Calculated properties

With r2SCAN+rVV10, we obtain for rock-salt ZrSe (space group Fm-3m) a formation energy of -1.20 eV per atom.
Calculations on NiK2I6 (space group No. 128) with r2SCAN+rVV10 yield a formation energy of -0.76 eV per atom.
Calculations on NbNd2KO6 (space group No. 12) with HSE yield a formation energy of -3.08 eV per atom.
Calculations on PI5Cl3 (space group No. 2) with r2SCAN+D4 yield a formation energy of -0.35 eV per atom.
Calculations on RuMn (space group No. 62) with r²SCAN yield a formation energy of -0.07 eV per atom.
Calculations on ThB4H16 (space group No. 97) with r2SCAN+rVV10 yield a formation energy of -0.25 eV per atom.
With r2SCAN+rVV10, we obtain for ScBi2Te3Cl3 (space group No. 148) a formation energy of -1.16 eV per atom.
With r²SCAN, we obtain for AlBeNaF6 (space group No. 163) a formation energy of -3.50 eV per atom.
With GGA-PBEsol, we obtain for SnRu2U2 (space group No. 127) a formation energy of -0.21 eV per atom.
With r2SCAN+U, we obtain for FeI2 (iron diiodide) (space group No. 58) a formation energy of -0.36 eV per atom. Experimentally, FeI2 (P-3m1) has a formation enthalpy of -118.1 kJ/mol (powder, 298.15 K, solution calorimetry in aqueous KBr and Br2).
With GGA-PBE, we obtain for Cs2MoO4 (space group P-3m1) a formation energy of -2.13 eV per atom. As measured, Cs2MoO4 (Pnma) has a formation enthalpy of -1514 kJ/mol (298.15 K, solution calorimetry).
With r²SCAN, we obtain for Cu2BaS2 (space group No. 69) a formation energy of -1.06 eV per atom.
With GGA-PBE, we obtain for Rh3Y (space group No. 166) a formation energy of -0.56 eV per atom.
Calculations on BiNi9 (space group No. 12) with r²SCAN yield a formation energy of 0.03 eV per atom.
Calculations on Cr3Si-type PtMo3 with r²SCAN yield a formation energy of -0.10 eV per atom.
Calculations on Ni16N3 (space group No. 166) with r²SCAN yield a formation energy of 0.09 eV per atom.
With GGA-PBEsol, we obtain for Ni6K3Ge2P4 (space group No. 8) a formation energy of -0.46 eV per atom.
With HSE, we obtain for PbTlO2Cl (space group No. 11) a formation energy of -0.88 eV per atom.
Calculations on Pb2HfTiO6 (space group P4mm) with r2SCANh yield a formation energy of -2.64 eV per atom.
Calculations on PbNaIO6 (space group No. 102) with r2SCAN+rVV10 yield a formation energy of -0.84 eV per atom.
With r2SCAN+rVV10, we obtain for SrMg2Sb2 (space group P-3m1) a formation energy of -0.93 eV per atom.
With r²SCAN, we obtain for PbSO4 (lead sulphate) (space group No. 121) a formation energy of -1.58 eV per atom. In the lab, PbSO4 (anglesite, Pnma) shows a formation enthalpy of -919.94 kJ/mol, or -1.5891 eV/atom (298 K).
With r2SCAN+rVV10, we obtain for U3Bi2LuTe3 (space group No. 193) a formation energy of -0.82 eV per atom.
Calculations on CeNi2Ge2 (space group I4/mmm) with r²SCAN yield a formation energy of -0.69 eV per atom.
Calculations on In2ThF6 (space group P1) with HSE yield a formation energy of -3.13 eV per atom.
With r²SCAN, we obtain for zavaritskite (BiOF) (space group P4/nmm) a formation energy of -1.92 eV per atom.
Calculations on spinel dicobalt titanate (space group No. 227) with r2SCAN+U+rVV10 yield a formation energy of -2.11 eV per atom. Experiment gives it a formation enthalpy of -1447 kJ/mol, or -2.1428 eV/atom (298 K).
With r2SCAN+rVV10, we obtain for K2ZnBr4 (space group P21/m) a formation energy of -1.60 eV per atom.
Calculations on Sn2InK (space group No. 19) with r²SCAN yield a formation energy of -0.28 eV per atom.
Calculations on PtTiAs (space group No. 62) with r²SCAN yield a formation energy of -0.76 eV per atom.
With r2SCAN+U, we obtain for CrLiNaO3 (space group No. 70) a formation energy of -2.10 eV per atom.
With r²SCAN, we obtain for AlKTe2 (space group No. 15) a formation energy of -0.95 eV per atom.